First-principles data

When PtPdSi2 (#26) is calculated with GGA-PBE, the lattice parameter a is 3.558 Å, the lattice parameter b is 6.080 Å, the length of lattice vector c is 5.629 Å, the D_calc is 9.756 g cm⁻³, the mean nearest-neighbour distance is 2.446 Å and the closest atom–atom distance is 2.427 Å.
When the MgZn2Te3 (100) surface (#44) (8.7 Å thick film) is calculated with HSE06@PBE, the theoretical Eg is 2.87 eV.
We ran PBEsol+D3(BJ) on Mg3Cd3SeTe5 (#156) (remark: doubtful: it includes the strain energy of another functional's geometry) and found that its heat of formation is -0.53 eV/atom.
We ran GGA-PBE on the (11-20) surface of wurtzite CdS (P63mc) (4.2 Å film) and found that its surface formation energy is 0.27 J m⁻².
We ran HSE06@PBE on a two-dimensional structure of YLuCl6 (#5) (1-layer slab) and found that its theoretical Eg is 6.69 eV.
We ran GGA-PBE on the (100) surface of HfZrN2 (Pmmn) (4.7 Å film) (remark: doubtful: it includes the strain energy of another functional's geometry) and found that its surface formation energy is 2.55 J m⁻².
When Sn3SiC4 (#215) is calculated with optB88-vdW, the heat of formation is 0.66 eV/atom.
When the Sn2GeSi (11-20) surface (#160) (6.4 Å layer with hydrogen surface passivation) is calculated with GGA-PBEsol, the theoretical Eg (direct) is 1.343 eV.
When a two-dimensional structure of HfSSe (#156) (N = 2 layers) is calculated with PBE+D3(BJ), the CBM depth below vacuum is 5.05 eV.
We ran PBE+D3(BJ) on a two-dimensional structure of WSeTe (#164) (N = 2 layers) and found that its E_vac − E_VBM is 5.14 eV.
We ran rev-vdW-DF2 on a sheet of Bi2Te3 (R-3m) (2 layers) and found that its E_vac − E_VBM is 5.15 eV. In the lab, Bi2Te3 (R-3m) shows an ionisation energy of 5.3 eV (photoemission threshold).
We ran r2SCAN meta-GGA on the LiNbO3-type MgSiO3 (11-20) surface (7.3 Å thick film) and found that its theoretical Eg is 4.33 eV. When bulk MgSiO3 (enstatite, Pbca) is measured, the band gap is 8.8 eV (300 K, normal-incidence specular reflectance).
We ran GGA-PBE on Hf substituting for Ta (site 2 of 2) in Ti2NbTa2C5 (R3m) (16.7% Hf) and found that its DOS near EF (about ±0.4 eV) is 0.294 states/eV per atom.
When SnPb3O4 (#107) is calculated with rVV10, the lattice parameter a is 5.693 Å, the length of lattice vector c is 9.999 Å, the D_calc is 8.243 g cm⁻³, the mean nearest-neighbour distance is 2.288 Å and the average interlayer distance d is 4.999 Å.
When SrCaRu2O6 (#38) is calculated with GGA-PBEsol, the lattice parameter a is 7.308 Å, the lattice parameter b is 3.177 Å and the length of lattice vector c is 9.795 Å.
We ran GGA-PBE on CoTiO3 (R-3) (remark: doubtful) and found that its DOS near EF (about ±0.4 eV) is 0.458 states/eV per atom.
We ran GGA-PBEsol on the FeCoNi2 (110) surface (#47) (8.0 Å thick film) and found that its DOS near EF (about ±0.2 eV) is 0.925 states/eV per atom, its DOS spin polarization near EF is -66.59 % and its maximum site-projected spin moment is 2.786 Bohr magnetons.
We ran GGA-PBE on the HfNbN2 (11-20) surface (#187) (9.1 Å thick film) and found that its DOS near EF (about ±0.2 eV) is 0.501 states/eV per atom.
We ran r²SCAN+rVV10 on a two-dimensional structure of CdNiCl4 (#12) (N = 2 layers) and found that its CBM depth below vacuum is 5.20 eV.
When the YAlGe (010) surface (#63) (10.3 Å thick film) is calculated with GGA-PBE (remark: doubtful: it includes the strain energy of another functional's geometry), the surface formation energy is 1.25 J m⁻².
When a sheet of HfSnN2Cl2 is calculated with LAK, the CBM depth below vacuum is 5.16 eV.
When a neutral Ge-on-Si antisite (site 1 of 6) in Ge5Si3 (Cm) (32-atom cell, Ge-rich) is calculated with GGA-PBE, the ΔEf is 0.11 eV.
We ran GGA-PBE on the TaVC (11-20) surface (#156) (6.1 Å thick film) and found that its theoretical Eg is 0.00 eV.
We ran r2SCAN meta-GGA on Ge4SnSiN8 (#160) (remark: doubtful: it includes the strain energy of another functional's geometry) and found that its energy relative to the composition-weighted average of Ge2SiN4 and Ge2SnN4 in their R3m forms is 52.02 meV per atom.
When B_C^0 (next to 1 C and 8 Nb) in Nb6BC3 (#5) (30-atom host supercell) is calculated with r2SCAN meta-GGA, the mean outward NN displacement Δr around the defect is -0.015 Å and the largest displacement magnitude among host-lattice atoms is 0.351 Å.
We ran GGA-PBE on the RuWN2 (11-20) surface (#156) (8.5 Å thick film) and found that its WF is 4.56 eV.
When a neutral C vacancy in LaCo2C2 (I4/mmm) (25-atom cell) is calculated with r2SCAN meta-GGA, the DOS near EF (about ±0.4 eV) is 0.439 states/eV per atom.
We ran PW91 on Na3LiH4 (#221) and found that its direction-averaged hole mass mh (harmonic mean) is 1.041 mₑ, its shear modulus (VRH average) is 21.93 GPa, its Young's modulus (Voigt–Reuss–Hill average) is 51.15 GPa, its maximum zone-centre vibrational frequency of the computational cell is 905.6 cm^-1, its Poisson's ratio νH in the Hill approximation is 0.166 and its polycrystalline longitudinal elastic wave velocity vl is 6.539 km/s.
We ran GGA-PBEsol on the TaW2N3 (10-10) surface (#189) (4.3 Å thick film) and found that its surface formation energy is 2.58 J m⁻².
We ran GGA-PBEsol on ferroelectric LiNbO3 (#161) and found that its volume is 10.5 Å³ per atom. As measured, it has a volume of 10.63 Å³/atom (293 K, diffraction).
When the Cd2Hg3SeTe4 (100) surface (#44) (4.6 Å thick film) is calculated with LAK, the E_vac − E_VBM is 5.27 eV.
We ran GGA-PBEsol on the RuCo4 (001) surface (#12) (15.8 Å thick film) and found that its WF is 4.40 eV.